## (110) tetragonal Al3 Au3 Ni2 surface [P4mm, no. 99], 9.2 Å thin film
DFT-PBEsol results
electron work function: 4.8 eV

## Hf1 O3 Te1 Zr1, neutral O-site vacancy (V_{O}) (site 3 of 3) in a sheet, 24 atoms/cell
HSE06@PBE results
remark: doubtful
electron affinity: 3.7 eV

## (100) monoclinic Co1 Ge1 Pt1 Si1 surface [P2₁, no. 4], 9.5 Å thin film
DFT-PBEsol results
γ_surf: 0.9 J m-2

## monoclinic Ge1 Se1 Sn1 Te1 [Pm, no. 6], 2D form, number of layers: 2
RPBE results
remark: doubtful: the gap is so narrow that the bands may be crossed or inverted
computed minimum direct band gap: 0.414 eV

## tetragonal Cu1 Ti1 [P4/mmm, no. 123]
DFT (LDA) results
formation energy: -0.1 eV per atom
experimental value: Cu1 Ti1 (P4/nmm): formation enthalpy -19.2 kJ/mol (powder, high-temperature calorimetry)

## (100) orthorhombic Co1 Cu2 O3 surface [Pmmn, no. 59], 3.8 Å thin film
LDA+U results
remark: not the ground state
net magnetic moment μ: 0.5 Bohr magnetons per atom

## Bi3 La1, slab cut parallel to the (111) plane, t ≈ 9 Å, outermost Bi atoms replaced with Sn
DFT-PBE results
avg. NN distance r_NN: 3.207 Å
thickness t measured between outermost atomic centres: 5.665 Å
shortest interatomic distance between a substituted site and the remainder of the film: 3.428 Å

## N1 W1, slab cut parallel to the (112̄0) plane, t ≈ 7 Å, outermost W atoms replaced with Mo
vdW-DF-cx results
DOS near E_F (about ±0.2 eV): 0.546 states/eV per atom

## 4H-SnS₂, 2D form, number of layers: 2
PBE+D3(BJ) results
cleavage energy E_cl: 0.3 J m-2

## Sb2Se2Te [R3m], sheet, 2 layers
PBE+D3(BJ) results
cleavage energy E_cl: 0.5 J m-2

## alpha-quartz SiO2 [P3121], (0001) surface, 10.9 Å film
DFT (LDA) results
VBM depth below vacuum: 8.7 eV
experimental value: SiO2 (amorphous): ionisation energy 9.4 eV

## Mg1 O1, slab cut parallel to the (110) plane, t ≈ 7 Å, outermost Mg atoms replaced with Zn
HSE06@PBE results
computed minimum direct band gap: 2.669 eV

## cubic Cd1 In4 O8 Zn1 [F4̄3m, no. 216], neutral In-site vacancy (V_{In}), vs. pure elements, 28 atoms/cell
DFT-PBEsol results
remark: doubtful
formation energy: 8.5 eV

## (001) orthorhombic Hg1 Na1 surface [Cmcm, no. 63], 8.0 Å thin film
DFT-r2SCAN results
remark: doubtful: it includes the strain energy of another functional's geometry
γ_surf: 0.3 J m-2

## orthorhombic H1 O2 Sc1 [Cmc2₁, no. 36], 2D form, 1 monolayer
vdW-DF-cx results
cleavage energy E_cl: 1.0 J m-2

## CuInS2 [P3m1]
SCAN results
computed band-gap energy: 0.0 eV
experimental value: CuInS2 (chalcopyrite, I-42d): band gap 1.54 eV (298 K)

## calcite-type InBO₃, neutral B-site vacancy (V_{B}), 40 atoms/cell
HSE06@PBE results
remark: doubtful
computed largest energy gap near the Fermi level: 1.714 eV
experimental value: undoped InBO3 (calcite type, R-3c): band gap 5.3 eV (powder)

## (100) orthorhombic In1 Ni2 Sb1 surface [Pmn2₁, no. 31], 5.7 Å thin film
DFT-PBE results
electron work function: 4.5 eV

## orthorhombic Al2 As1 Ga1 Sb2 [Imm2, no. 44]
DFT-r2SCAN results
formation energy: -0.3 eV per atom

## (101̄0) hexagonal Fe1 Sb1 surface [P6₃/mmc, no. 194], 3.4 Å thin film
CHGNet 0.3.0 (machine-learned potential) results
γ_surf: 0.8 J m-2

## (010) monoclinic ordered Ta₀.₅Nb₀.₅Al₃ surface [C2/m, no. 12], 5.7 Å thin film
DFT-PBEsol results
γ_surf: 2.2 J m-2

## tetragonal ordered Ti₀.₅Zr₀.₅N [P4/mmm, no. 123], neutral N-site vacancy (V_{N}) (next to 4 Ti and 2 Zr), 32 atoms/cell
DFT-PBEsol results
mean radial shift ⟨Δr⟩ of the defect's first neighbours (negative if inward): 0.120 Å
maximum host-atom displacement Δr_max: 0.157 Å

## (110) chalcopyrite BeSiAs₂ surface [I4̄2d, no. 122], 11.3 Å thin film
DFT-r2SCAN results
electron affinity: 4.7 eV

## TiO2 [P3121], P substituting for O, 1 in 18
r2SCAN+D3(BJ)-ATM results
net magnetic moment of the simulation cell (spin only): 1 Bohr magnetons
maximum local spin moment: 0.408 Bohr magnetons